## SrPdP (#194)
PET-MAD-S 1.6 (machine-learned potential) results
bulk modulus: 76 GPa

## L10 AuCu (P4/mmm)
r²SCAN results
bulk modulus: 158 GPa
experiment: AuCu (alloy, Fm-3m): bulk modulus = 163 GPa ((C11+2C12)/3 from measured elastic constants)